Calculations on Zr3NbC4 (space group R-3m) (biaxial ε∥ = +1%, (0001) plane) with DFT (PBEsol) yield a calculated bandgap of 0.00 eV.
With DFT (PBE), we obtain for InGa4As5 (space group Imm2) (biaxial ε∥ = +1%, (001) plane) a calculated bandgap of 0.00 eV. Experiment gives Ga0.8In0.2As (alloy, F-43m) a band gap of 1.13 eV (film, 300 K, direct, epitaxial single crystal on (100) GaAs, n = 1e17 to 1e18 cm-3, electroreflectance).
With GW (G0W0@PBE), we obtain for SrTiO3 (space group R3m) a calculated bandgap of 3.53 eV. In experiments on SrTiO3 (perovskite), the band gap is 3.2 eV (approximate value).
With HSE06@PBE, we obtain for alpha-Si3N4 (space group P31c) a calculated bandgap of 6.13 eV. Experimentally, it has an optical gap of 5.6 eV (powder, diffuse reflectance edge).
With PBE+D4, we obtain for CdSiN2 (space group R3m) (in the ZnSiN2 lattice) a calculated bandgap of 0.31 eV.
With r2SCAN meta-GGA, we obtain for Ti8C5 (space group R-3m) (ε_biax = +3% in the (0001) plane, all other strains zero) a calculated bandgap of 0.00 eV.
Calculations on BaAg2ZrTe4 (space group Cmm2) (+1% uniaxial strain along [100]) with HSE03 yield a calculated bandgap of 1.76 eV.
Calculations on LaLuAl2O6 (space group I-42m) with DFT (PBE) yield a calculated bandgap of 3.88 eV.
With DFT (PBE), we obtain for KLaSn2O6 (space group Pmm2) a calculated bandgap of 1.14 eV.
Calculations on Cs2RbF3 (space group I4/mmm) (biaxial ε∥ = +2.4%, (110) plane) with DFT (PBEsol) yield a calculated bandgap of 4.88 eV.
With DFT (PBEsol), we obtain for rock-salt NaF (space group Fm-3m) (biaxial ε∥ = +0.75%, (111) plane) a calculated bandgap of 6.15 eV. Experimentally, unstrained NaF (Fm-3m) has a band gap of 11.5 eV (approximate value).
With mBJ, we obtain for In3GaO6 (space group R3) a calculated bandgap of 3.10 eV.
Calculations on hexagonal diamond Si with HSE06 hybrid DFT yield a calculated bandgap of 1.00 eV. When it is measured, the band gap is 1.2 eV (4-layer polytype, optical transmission).
With DFT (PBEsol), we obtain for HfNbAlC (space group P3m1) a calculated bandgap of 0.00 eV.
With HSE06 hybrid DFT, we obtain for In4As3P (space group P-43m) a calculated bandgap of 0.39 eV.
Calculations on β-Ge3N4 (space group P6_3/m) with PBE0@PBE yield a calculated bandgap of 4.46 eV.
With HSE06 hybrid DFT, we obtain for Ge2BiGaTe5 (space group P3m1) (P3m1 chemical order, 10% hetero-pairs) a calculated bandgap of 0.00 eV.
Calculations on SnSi2 (space group P3m1) with DFT (PBEsol) (remark: doubtful: the gap is so narrow that the bands may be crossed or inverted) yield a calculated bandgap of 0.02 eV.
With GFN1-xTB (tight binding), we obtain for GeSi3C3Sn (space group Pmm2) (+3% strain along [100], no Poisson relaxation) a calculated bandgap of 0.00 eV.
With PW91, we obtain for Ca2TiSiO6 (space group P4/mmm) a calculated bandgap of 2.18 eV.
Calculations on NiPd (space group R-3m) with PW91 yield a calculated bandgap of 0.00 eV.
Calculations on B2 MnZn with LDA (VWN) yield a calculated bandgap of 0.00 eV.
Calculations on AlGa3N4 (space group P3m1) (-0.75% [11-20] uniaxial strain) with AM05 yield a calculated bandgap of 2.32 eV. As measured, AlGa3N4 (alloy, P63mc) has a band gap of 3.95 eV (film, 106 nm, 300 K, spectroscopic ellipsometry).
Calculations on Cs2Zn3N2S (space group P6/mmm) with HSE06@PBE yield a calculated bandgap of 1.01 eV.